{"formula": "Zn2SSe(11-20) surface", "sg": "#160", "case": "7.8 Å film", "xc": "DFT (PBEsol)", "IP [eV]": 5.9}
{"formula": "Tl2ClI", "sg": "#38", "case": "2D slab, 1 layer", "xc": "HSE06@PBE", "remark": "doubtful", "IP [eV]": 5.3}
{"formula": "In2TeSe", "sg": "#156", "case": "2D slab, 3 layers", "xc": "PBEsol+D3", "remark": "doubtful", "IP [eV]": 5.4}
{"formula": "Sc3In2N5", "sg": "Immm", "case": "(010) surface, 6.8 Å film", "xc": "r2SCAN meta-GGA", "IP [eV]": 4.1}
{"formula": "Janus SnSSe", "case": "2D slab, 3 layers", "xc": "r2SCAN+D3(BJ)", "remark": "doubtful", "IP [eV]": 6.6}
{"formula": "chalcopyrite CuInS2", "sg": "I-42d", "case": "(110) surface, 5.9 Å film", "xc": "DFT (PBEsol)", "IP [eV]": 5.1, "measured": "CuInS2 (I-42d): ionisation energy = 5.05 eV"}
{"formula": "2H-lead iodide", "case": "2D slab, 2 layers", "xc": "HSE06@PBE", "IP [eV]": 6.7}
{"formula": "silicon diphosphide", "sg": "#55", "case": "2D slab, 1 layer", "xc": "vdW-DF2", "IP [eV]": 5.5}
{"formula": "Mg2Zn3S5(11-20) surface", "sg": "#160", "case": "7.7 Å film", "xc": "PBE+D3(BJ)", "IP [eV]": 6.2}
{"formula": "Si2CGe(0 1 0) surface", "sg": "#8", "case": "6.8 Å film", "xc": "RPBE", "IP [eV]": 4.8}
{"formula": "Ga2SeS", "case": "sheet", "xc": "HSE06@PBE", "remark": "doubtful", "IP [eV]": 6.3}
{"formula": "Al4P3As(11-20) surface", "sg": "#160", "case": "9.8 Å film", "xc": "r2SCAN meta-GGA", "IP [eV]": 5.8}
{"formula": "ZnSnBr6", "sg": "#146", "case": "2D slab, 3 layers", "xc": "PBE+D3(BJ)", "remark": "doubtful", "IP [eV]": 7.1}
{"formula": "Bi3SbS3Te3", "case": "neutral V_S defect (next to 5 Bi and 1 Sb) in a sheet, 20-atom cell", "xc": "DFT (PBEsol)", "remark": "doubtful", "IP [eV]": 4.8}
{"formula": "SnGeSe2", "sg": "#11", "case": "2D slab, 3 layers", "xc": "DFT-LDA", "remark": "doubtful", "IP [eV]": 4.5}
{"formula": "ZnZrO3", "sg": "R3c", "case": "(11-20) surface, 5.3 Å film", "xc": "DFT (PBEsol)", "IP [eV]": 6.6}
{"formula": "3R-tungsten disulfide", "case": "2D slab, 4 layers", "xc": "PBE+D3(BJ)", "remark": "doubtful", "IP [eV]": 4.9, "measured": "WS2 (R3m): ionisation energy = 5.74 eV (film, 1 layer)"}
{"formula": "iridium(III) bromide", "sg": "#12", "case": "2D slab, 1 layer", "xc": "HSE06@PBE", "IP [eV]": 6.6}
{"formula": "3C-SiC", "sg": "F-43m", "case": "(110) surface, 6.2 Å film, hydrogen-capped", "xc": "HSE06@PBE", "IP [eV]": 5.8}
{"formula": "magnesium iodide", "case": "Zn_Mg defect in a sheet, 1 in 12", "xc": "DFT (PBEsol)", "IP [eV]": 6.4}
{"formula": "NiGa2S4", "case": "sheet", "xc": "r2SCAN meta-GGA", "IP [eV]": 5.0}
{"formula": "antimony trisulfide", "sg": "#166", "case": "2D slab, 1 layer", "xc": "HSEsol", "IP [eV]": 6.2}
{"formula": "SnGeO4", "sg": "P-421m", "case": "(001) surface, 18.3 Å film", "xc": "DFT (PBE)", "IP [eV]": 5.8}
{"formula": "CdTeMoO6", "sg": "P-421m", "case": "sheet, 2 layers", "xc": "HSE06@PBE", "IP [eV]": 8.9}